{"compound": "cesium bismuth telluride Cs₃BiTe₃", "space_group": "Pnma", "method": "r2SCAN+rVV10", "κL along the highest-κ direction at room temperature (r2SCAN, BTE) [W/mK]": 0.27}
{"compound": "barium lanthanum titanium oxide Ba₃LaTi₄O₁₂", "space_group": "P6₃/mmc", "method": "r2SCAN+DMFT at 600 K with no U on the anions", "ratio of DMFT to DFT optical spectral weight up to 0.5 eV [%]": 87, "visible light transmittance of a 10 nm metal film (DMFT) [%]": 93, "solar absorptance αs of a planar surface (DMFT) [%]": 84, "α(5000 nm) from DMFT [per μm]": 16.1, "DMFT-calculated reflectivity R at λ = 5000 nm [%]": 78, "PM-phase bandgap Eg in the DMFT calculation of optical spectra [eV]": 0.0}
{"compound": "hcp aluminum", "space_group": "P6₃/mmc", "method": "r2SCAN", "ρ [g/cc]": 2.80, "energy above the convex hull of competing phases [meV atom⁻¹]": 39, "cohesive energy per atom [eV/atom]": 3.55, "D(EF) [per eV per atom]": 0.39, "expt.": "Al (Fm-3m): cohesive energy 3.34 eV per atom; Al (cubic, Fm-3m): density 2.7 g/cm³ (293 K)"}
{"compound": "Sr3SnTe4", "space_group": "R-3m", "method": "HSE06", "calculated energy band gap [eV]": 1.9}
{"compound": "Bi2Hg3TaF12", "space_group": "P-1", "method": "a learned potential, on a structure that the potential relaxed and DFT didn't", "volume of the MLFF-optimized structure without DFT optimization [Å³/atom]": 17.44, "MLIP formation energy (MLIP-relaxed structure, no DFT relaxation) [eV/atom]": -2.275, "ML-potential decomposition energy (negative if stable, structure relaxed by the potential and not by DFT) [meV atom⁻¹]": 62}
{"compound": "magnesium beryllium silicide MgBe₂Si₂", "space_group": "P3̄m1", "method": "r2SCAN+rVV10", "B0 [GPa]": 75}
{"compound": "samarium manganese oxide Sm₂Mn₂O₇", "space_group": "Fd3̄m", "method": "r2SCAN+U", "shear modulus G [GPa]": 112, "Young's modulus of elasticity [GPa]": 282}
{"compound": "calcium lanthanum tantalum oxide Ca₂LaTaO₆", "space_group": "P1̄", "method": "r2SCAN", "B0 [GPa]": 141}
{"compound": "magnesium aluminum silicide Mg₂Al₃Si₅", "space_group": "P4/mmm", "system": "(101) facet", "method": "r2SCAN", "work function Φ [eV]": 4.0}
{"compound": "thorium platinum silicide ThPt₄Si", "space_group": "P6/mmm", "system": "(101̄1) facet", "method": "PBEsol", "surface energy γ [J m-2]": 1.5}
{"compound": "intermetallic HfZrCu (311̄)", "space_group": "C2/m", "method": "r2SCAN", "surface energy γ [J m-2]": 2.1}
{"compound": "AlSiSe₃", "space_group": "P3̄1m", "method": "r2SCAN+rVV10", "B0 [GPa]": 37}
{"compound": "cesium indium oxide Cs₆InO₃", "space_group": "C2/m", "method": "r2SCAN+rVV10", "B0 [GPa]": 4}
{"compound": "La5Mo4O16", "space_group": "P1", "method": "r2SCAN+U", "site magnetic moment (max.) [Bohr magnetons]": 1.65, "spontaneous magnetization [T]": 0.10, "ferromagnetic stabilization energy relative to the lowest competing magnetic order [meV per magnetic atom]": -15}
{"compound": "NaAgIn2Se4", "space_group": "P2/c", "method": "r2SCAN+rVV10", "ρ [g/cc]": 6.15, "energy above the convex hull of competing phases [meV atom⁻¹]": 12, "cohesive energy per atom [eV/atom]": 3.29}
{"compound": "La3Mg2Sb3O14", "space_group": "R-3m", "method": "r2SCAN", "ρ [g/cc]": 6.08, "energy above the convex hull of competing phases [meV atom⁻¹]": 7, "cohesive energy per atom [eV/atom]": 5.50}
{"compound": "potassium lithium cobalt hydride K₂LiCoH₆", "space_group": "Fm3̄m", "method": "HSE06", "calculated direct band gap [eV]": 4.15}
{"compound": "Cd2ZnInGaAs2Se2S", "space_group": "Cm", "method": "r2SCAN", "ρ [g/cc]": 5.31, "energy above the convex hull of competing phases [meV atom⁻¹]": 46, "cohesive energy per atom [eV/atom]": 2.88}
{"compound": "ScTi6B4N5", "space_group": "R3m", "method": "r2SCAN", "Allen-Dynes logarithmic average frequency ωln calculated with the r2SCAN functional [meV]": 36.9, "clean-limit London penetration depth (r2SCAN) [nm]": 71, "clean-limit coherence length (r2SCAN) [nm]": 136, "relative spread of the superconducting gap Δk across the Fermi surface in r2SCAN [%]": 49, "λ⟨ω²⟩ (r2SCAN) [meV²]": 1014}
{"compound": "Zr6CN5", "space_group": "P-31m", "method": "r2SCAN", "cell volume per atom [Å³/atom]": 12}
{"compound": "tantalum telluride Ta₃Te₄", "space_group": "P6₃/m", "method": "r2SCAN+rVV10, from the Fermi surface", "average Drude plasma frequency [eV]": 1.93}
{"compound": "gallium nitride", "method": "r2SCAN", "mean sound velocity (Debye average) [km s⁻¹]": 4.79, "maximum sound velocity over all directions [km s⁻¹]": 8.09, "speed of the slowest acoustic mode in its slowest direction [km s⁻¹]": 4.00, "characteristic acoustic impedance of the polycrystalline material [MRayl]": 46.2, "Cahill minimum thermal conductivity κ_min at room temperature [W/mK]": 1.38, "expt.": "mean speed of sound 4.939 km/s (single crystal, average of measured single-crystal elastic constants)"}
{"compound": "hafnium aluminum carbide HfAl₃C₃", "space_group": "P6₃/mmc", "method": "r2SCAN", "shear modulus G [GPa]": 156, "Young's modulus of elasticity [GPa]": 370}
{"compound": "titanium nickel silicide Ti₆Ni₁₇Si₇", "space_group": "Fm3̄m", "method": "r2SCAN", "magnetic moment per atom [μ_B/atom]": 0.0}